{"compound": "ZnLuSi", "space_group": "P-6m2", "method": "r2SCAN", "crystallographic density Dx [g/cm^3]": 8.07, "energy above the lowest-energy combination of other phases [meV per atom]": 11, "cohesive energy [eV atom⁻¹]": 4.11, "electronic density of states at the Fermi level N(EF) [per eV per atom]": 0.33}
{"compound": "UBa2Na2O2S4", "space_group": "P-1", "method": "r2SCAN", "highest zone-centre vibrational wavenumber excluding the longitudinal-optical (LO) shift [cm⁻¹]": 680, "strongest Raman mode frequency [cm⁻¹]": 300, "Raman efficiency of the most intense line above 50 cm⁻¹ [10⁻⁹ per cm and steradian]": 874.5, "Raman efficiency summed over all non-longitudinal modes above 50 cm⁻¹ [10⁻⁹ per cm and steradian]": 2979.2, "area of the strongest Raman peak normalized to the total area above 50 cm⁻¹ (LO phonons omitted) [%]": 29}
{"compound": "CuSiSe2Br", "space_group": "Pmn2_1", "method": "r²SCAN+D4", "net magnetic moment μ [Bohr magnetons per atom]": 0.00}
{"compound": "tin(II) fluoride", "space_group": "P2_1", "method": "a learned potential, on a structure that the potential relaxed and DFT didn't", "V_MLIP (MLIP-relaxed geometry, not DFT-relaxed) [A^3/atom]": 19.36, "ΔEf with both energy and relaxation from an ML potential instead of DFT [eV atom⁻¹]": -2.347, "machine-learned force field energy above the hull of competing phases (MLFF-optimised geometry, not optimised by DFT) [meV per atom]": 20, "expt.": "SnF2 (C2/c): formation enthalpy -648.5 kJ/mol (298.15 K); SnF2 (P212121): volume 18.11 Å³/atom (diffraction)"}
{"compound": "alpha-tellurium(IV) oxide", "method": "r²SCAN, of the electrons alone, at long wavelengths", "birefringence": 0.149, "refractive index n": 2.280, "expt.": "size of the birefringence 0.16 (paratellurite, single crystal, at 589 nm), refractive index 2.41 (paratellurite, single crystal)"}
{"compound": "zirconium sulfocarbide MAX phase", "space_group": "P6_3/mmc", "method": "r2SCAN", "ρ(300 K) for 8 nm × 8 nm wire from r2SCAN [μΩ cm]": 37.5}
{"compound": "β-gallia", "space_group": "C2/m", "method": "HSE06", "calculated electronic band gap [eV]": 4.17, "expt.": "band gap 4.8 eV"}
{"compound": "Ba2Ti2SiO8", "space_group": "Cm", "method": "r2SCAN", "net magnetic moment μ [Bohr magnetons per atom]": 0.00}